Computed values

Calculations on PtAu4Cu5 (P4/mmm) with LDA (remark: doubtful: it includes the strain energy of another functional's geometry) yield a ΔHf of -0.04 eV/atom.
With LDA, we obtain for Mg3Zn3S5Se (Cm) (remark: doubtful: it includes the strain energy of another functional's geometry) a ΔHf of -1.14 eV/atom.
With LDA, we obtain for SrHN (Pnma) (remark: doubtful: it includes the strain energy of another functional's geometry) a ΔHf of -1.15 eV/atom.
Calculations on Cu4Ge2SeSTe4 (Cm) with optPBE-vdW (remark: doubtful: it includes the strain energy of another functional's geometry) yield a ΔHf of -0.13 eV/atom.
With WC, we obtain for Ta3Nb5C6Si2 (P3m1) (remark: doubtful: it includes the strain energy of another functional's geometry) a ΔHf of -0.64 eV/atom.
With r2SCAN-L, we obtain for Y2Pt6Al (C2/m) (remark: doubtful: it includes the strain energy of another functional's geometry) a ΔHf of -1.10 eV/atom.
With mBEEF, we obtain for Hf2Zr2CoRuSi4 (Cm) (remark: doubtful: it includes the strain energy of another functional's geometry) a ΔHf of -0.86 eV/atom.
Calculations on In6Ga2TeSe7 (Cm) with r2SCAN+D3(BJ) yield a ΔHf of -0.63 eV/atom.
Calculations on Ti2TaMoC3 (P-1) with PBEsol yield a ΔHf of -0.70 eV/atom.
With HSE06, we obtain for Ge2SbTeSe2 (Pm) (remark: doubtful: it includes the strain energy of another functional's geometry) a ΔHf of -0.07 eV/atom.
With N12, we obtain for ZrNiZn3 (P21/m) (remark: doubtful: it includes the strain energy of another functional's geometry) a ΔHf of -0.25 eV/atom.
With LDA, we obtain for Ti2Al5 (C2/m) (remark: doubtful: it includes the strain energy of another functional's geometry) a ΔHf of -0.21 eV/atom.
With HSE06, we obtain for Rh2NiGe (Fm-3m) (remark: doubtful: it includes the strain energy of another functional's geometry) a ΔHf of -0.51 eV/atom.
With MACE-MPA-0 (machine-learned potential), we obtain for Ti2N (P-31m) a ΔHf of -1.35 eV/atom. Experimentally, Ti2N (P42/mnm) has a formation enthalpy of -397.4 kJ/mol (handbook value quoted as experimental).
Calculations on Ba3SrCa2O6 (P-62m) with PBEsol yield a ΔHf of -2.70 eV/atom.
With PET-MAD-S 1.6 (machine-learned potential), we obtain for Au6Ag5In (Immm) a ΔHf of -0.08 eV/atom.
Calculations on La3BiIn4O12 (Pm) with LAK (remark: doubtful: it includes the strain energy of another functional's geometry) yield a ΔHf of -2.61 eV/atom.
With r2SCAN, we obtain for V2Co3Ni (C2) (remark: doubtful) a ΔHf of -0.06 eV/atom.
Calculations on Al2Si2S5O (Cm) with SevenNet-l3i5 (machine-learned potential) yield a ΔHf of -1.02 eV/atom.
Calculations on Cs3RbBr4F4 (Amm2) with HSE06 yield a ΔHf of -1.87 eV/atom.
Calculations on Rb2MgCl2Br2 (I4/mmm) with r2SCAN yield a ΔHf of -2.14 eV/atom.
With LDA, we obtain for Ti2Nb2CN3 (P4/mmm) (remark: doubtful: it includes the strain energy of another functional's geometry) a ΔHf of -1.71 eV/atom.
With HSE06, we obtain for CdSnWO6 (P42nm) a ΔHf of -1.71 eV/atom.
With PET-OMAD-S (machine-learned potential), we obtain for ordered Sr0.5Ca1.5Zn (P4/mmm) a ΔHf of -0.14 eV/atom.
With r2SCAN+D3(BJ), we obtain for Mo3S2Se4 (Cm) a ΔHf of -0.85 eV/atom.
Calculations on CuGaOS (P21/c) with r2SCAN yield a ΔHf of -1.08 eV/atom.
With PBEsol, we obtain for Sr4SnO6 (R-3c) a ΔHf of -2.61 eV/atom.
With r2SCAN+SOC, we obtain for Cs2CaZn2Se4 (C2/m) a ΔHf of -1.41 eV/atom.
With r2SCAN+D3(BJ), we obtain for Sn3S4Se2 (C2/m) a ΔHf of -0.53 eV/atom.
Calculations on γ2-Mn5Al8 (R3m) with r2SCAN yield a ΔHf of -0.17 eV/atom. In the lab, it shows a formation enthalpy of -40.8 kcal/mol (298 K).
With vdW-DF-C09, we obtain for HfPt2Si2 (I4/mmm) (remark: doubtful: it includes the strain energy of another functional's geometry) a ΔHf of -0.72 eV/atom.
With optPBE-vdW, we obtain for Zn3Hg4STe6 (Cm) (remark: doubtful: it includes the strain energy of another functional's geometry) a ΔHf of -0.24 eV/atom.